Calculated properties

Nb₂V₃Zn intermetallic in Amm2 / DFT-LDA (remark: doubtful: it includes the strain energy of another functional's geometry) / energy of mixing from V5Zn and Nb5Zn in the Cmmm structure 54.29 meV/atom
Sn₂TiS₂Se₄ in P-3m1, biaxially strained by +3% in the (0001) plane, cell otherwise fixed / rVV10 (remark: doubtful: the gap is so narrow that the bands may be crossed or inverted) / computed band gap 0.11 eV
Mg₄Mn₄Si₃Ge in I4mm / SevenNet-0 (machine-learned potential) (remark: not the ground state) / volume 15.5 Å³ per atom
ZrTiPd intermetallic in I4mm / PET-OMat-S (machine-learned potential) / lowest optical phonon at the zone centre (negative if imaginary) 122.2 cm⁻¹
strontium platinum hydride (Sr₂PtH₄) in I4/mmm, +1% equibiaxial strain in (001) / LDA+SOC / lowest optical phonon at the zone centre (negative if imaginary) 88.06 cm⁻¹
cubic perovskite CsGeBr₃ / PET-OMAD-S (machine-learned potential) / highest zone-centre vibration of the computed cell 162.2 cm⁻¹
In7Zn2 in P-31m / HSE12s (remark: doubtful) / density of states within about 0.2 eV of the Fermi level 0.314 states/eV per atom
MgAuZn2 in P4/mmm / DFT (PBEsol) / volume 15.7 Å³ per atom
WC-type WN, [0001]–[1-100] shear strain: +1.5% / PET-OMat-S (machine-learned potential) / energy relative to the unstrained cell 0.381 meV/atom / shear stress 1.116 GPa
GeGa2O4 in Ama2, +1% biaxial strain in the (010) plane / HSE12 / computed smallest direct gap 5.101 eV
ScAlPAs in P-4m2 / DFT-LDA / hole mass (harmonic mean over directions) 0.799 m_e
cesium yttrium thallium selenide (CsY₂TlSe₄) in P-6m2, [0001] axis strained uniaxially by -1% / r2SCAN meta-GGA / lattice constant a 4.213 Å / lattice constant c 15.95 Å / density 5.626 g/cm³ / mean distance to the nearest neighbour 3.026 Å / shortest distance from Tl to its first shell of neighbours 3.322 Å / longest distance from Tl to its first shell of neighbours 3.322 Å
gold antimonide (AuSb₂) in Pnnm, in the unit cell of PdSb₂ / r2SCAN meta-GGA (remark: without LO-TO splitting) / highest zone-center phonon frequency 193 cm⁻¹
K3VO4 in I-42m, -1% biaxial strain in the (001) plane / DFT (PBEsol) / static dielectric constant 5.9
silver aluminum gallium sulfide (Ag₂AlGaS₄) in I-4 / PET-OMAD-S (machine-learned potential) / elastic constant C44 21.89 GPa / Poisson's ratio (Hill average) 0.373 / longitudinal speed of sound in a polycrystal 4.669 km/s / transverse speed of sound in a polycrystal 2.100 km/s / elastic Debye temperature 256.3 K
NbCo intermetallic in P2/m / HSE06 hybrid DFT / formation energy 0.27 eV per atom
SnGeP₂ in I-42d / HSE06 hybrid DFT / density of states within about 0.2 eV of the Fermi level 0.086 states/eV per atom
barium aluminum zirconium oxide (BaAl₂ZrO₆) in P-3m1, in the unit cell of PbAl₂ZrO₆ / HSE06 hybrid DFT / computed band gap 3.53 eV
YCo2Si2 in I4/mmm / DFT (PBEsol) / lowest optical phonon at the zone centre (negative if imaginary) 177.3 cm⁻¹
cobalt platinum nickel nitride (CoPtNi₂N) in P4/mmm / DFT-LDA (remark: not the ground state) / net magnetic moment 0.00 μB per atom
W₂Cu intermetallic in P-3m1 / EAM (force field) / lowest optical phonon at the zone centre (negative if imaginary) 122.9 cm⁻¹
Ga₂S₂Te in I4₁md, [100] axis strained uniaxially by +3% / r2SCAN meta-GGA / lattice constant c 10.16 Å / density 4.141 g/cm³ / mean distance to the nearest neighbour 2.354 Å / shortest distance from Te to its first shell of neighbours 2.561 Å / longest distance from Te to its first shell of neighbours 2.585 Å / mean transverse strain -0.535 %
rock-salt CaTe, biaxially strained by -3.6% in the (001) plane, cell otherwise fixed / DFT (PBEsol) / computed band gap 1.10 eV [observed: unstrained CaTe (Fm-3m): optical gap = 4.1 eV]
Hf3Ni2Ga in P4/mmm / PBEsol+DMFT / largest lasting moment of a d shell in the paramagnet 0.073 μB / largest instantaneous moment of a d shell 1.046 μB / mass enhancement of the quasiparticles 1.110